When α-silver gallate (01-12) is calculated with r2SCAN, the ionisation energy is 5.5 eV.

We ran r2SCAN on Fe2GaMn (001) (space group #139) and found that its surface energy per unit area is 1.6 J/m².

We ran r2SCAN+rVV10 on Br4K2Te (space group #139) and found that its rigidity modulus is 8 GPa and its Young's modulus E is 20 GPa.

When CoHPO3·H2O (Pca21) is measured, the volume is 10.02 Å³/atom (diffraction). We ran r2SCAN+U+rVV10 on CoHPO3·H2O (space group #29) and found that its V/N is 10 Å³/atom.

In experiments on MgSe (F-43m), the band gap is 4.05 eV (zinc blende, 300 K). When B3 magnesium selenide is calculated with DD-RSH-CAM with spin-orbit coupling, the calculated band gap is 4.5 eV.

We ran diffusion Monte Carlo on cohesion (with LDA's fixed nodes) on Se3Sr2 (space group #2) and found that its diffusion Monte Carlo cohesive energy is 4.03 eV/atom.

When LaPtSi (space group #109) is calculated with r2SCAN, the net spin moment is 0.0 μB per atom.

Measurements on Ca5Si3 (I4/mcm) find a formation enthalpy of -442.4 kJ/mol (powder, 298 K, Knudsen effusion mass spectrometry and microbalance). When Ca5Si3 (space group #140) is calculated with r2SCAN, the formation energy is -0.6 eV/atom.